Calculated properties

tetragonal Ga1 Hf2 O6 Rb1 in P4/mmm (+3% (110) biaxial strain) was studied in r2SCAN meta-GGA, where its electron band mass equals 0.47 m0. tetragonal Ge5 Ni4 Ti1 in P4/mmm was studied in DFT (PBEsol), where its density of electronic states g(E) within roughly 0.2 eV on either side of the Fermi level equals 0.433 states/eV per atom. Hf4Cr2IrRh in P4/mmm was studied in OFR2, where its total magnetic moment per atom equals 0.23 μB per atom. Within PET-OMat-S (machine-learned potential), hexagonal Pb5 Se4 Te1 in P63/mmc is found to have a bulk modulus of 36 GPa. Within HSE06 hybrid DFT, orthorhombic O2 W1 in Pbcn is found to have a calculated E_gap of 0.00 eV. trigonal C1 Mo2 N3 Nb2 in P3m1 (at 6 GPa) was studied in DFT-LDA, where its calculated E_gap equals 0.00 eV. As measured, unstrained Cu1 Fe1 S2 (chalcopyrite, tetragonal, I-42d) has an ordered moment of 3.23 μB (for Fe, 300 K, powder neutron diffraction). tetragonal Cu1 Fe1 S2 in I-4 (uniaxial strain ∥ [001]: +3%) was studied in optB88-vdW, where its density of electronic states g(E) within roughly 0.2 eV on either side of the Fermi level equals 0.293 states/eV per atom and its largest single-site spin moment (m_max) equals 2.777 μ_B. Within HSE06 hybrid DFT, tetragonal Ba2 Br1 I1 O4 Y2 in P4mm is found to have an average volume per atom of 23.5 Å^3/atom. Within DFT (PBEsol), tetragonal O5 Sc2 Sr2 in P4/mmm (uniaxial strain ∥ [100]: -3%) is found to have an electron band mass of 0.73 m0. Within r2SCAN meta-GGA, orthorhombic O12 Sn3 Sr1 Ti4 in Amm2 (at 16 GPa) (remark: doubtful) is found to have an electron band mass of 0.90 m0. Within HSE06 hybrid DFT, monoclinic Cs1 H1 P1 in C2/m (fixed CsAsH cell) is found to have a calculated smallest valence-to-conduction band gap at the same k-point of 1.694 eV. monoclinic S1 Te5 Y4 in C2/m was studied in BEEF-vdW (remark: doubtful: it includes the strain energy of another functional's geometry), where its enthalpy of formation equals -1.43 eV per atom.